| Formula | Space group | Functional | Length of lattice vector b [angstrom] | c-axis lattice parameter [angstrom] | experimental value |
|---|---|---|---|---|---|
| Ba2YCu3O7 | No. 47 | r²SCAN | 3.871 | 11.637 | a = 3.816, b = 3.882, c = 11.655 Å (diffraction, on the paper's own axes) |